At the r2SCAN level, orthorhombic Si$_7$C [#38] shows a mean atomic volume of 17 Å^3/atom.

At the HSE06 level, rhombohedral ZnMgKBO$_3$Br$_2$ [#146] shows a mean atomic volume of 23 Å^3/atom.

At the vdW-DF3-opt1 level, trigonal Mo$_2$Ti$_2$Se$_5$Te$_3$ [#156] (+1% biaxial strain in the (0001) plane) shows a mean atomic volume of 23 Å^3/atom.

At the rVV10 level, monoclinic BiSbAlS$_4$Cl [#8] shows a mean atomic volume of 23 Å^3/atom.

According to PBEsol, tetragonal ordered AgZn$_{0.5}$Cd$_{0.5}$ [#119] has a mean atomic volume of 17 Å^3/atom.

At the rev-vdW-DF2 level, 3R-MoS$_2$ [#160] (at 2 GPa) shows a mean atomic volume of 17 Å^3/atom. Experimentally, MoS2 (R3m) at ambient pressure has a volume of 17.73 Å³/atom (diffraction).

According to rVV10, orthorhombic HgSe [#62] (-1.5% biaxial strain in the (100) plane) has a mean atomic volume of 29 Å^3/atom. When unstrained HgSe (F-43m) is measured, the volume is 27.98 Å³/atom (diffraction).

According to PBEsol, CuCNS [P63mc] has a mean atomic volume of 17 Å^3/atom. In the lab, CuCNS (Pbca) shows a volume of 16.53 Å³/atom (diffraction).

According to rVV10, dehydroxylated pyrophyllite (Al$_2$Si$_4$O$_{11}$) [#2] (+0.75% uniaxial strain along [010]) has a mean atomic volume of 13 Å^3/atom. As measured, unstrained Al2Si4O11 (P-1) has a volume of 13.02 Å³/atom (diffraction).

At the PBEsol level, trigonal Ga$_3$InP$_2$As$_2$ [#156] (at 4 GPa) shows a mean atomic volume of 22 Å^3/atom.

According to EAM (force field), ZrTa2W [P4/mmm] has a mean atomic volume of 18 Å^3/atom.

At the r2SCAN+D4 level, tetragonal CuNaC$_2$ [#123] (+1% uniaxial strain along [100]) shows a mean atomic volume of 17 Å^3/atom.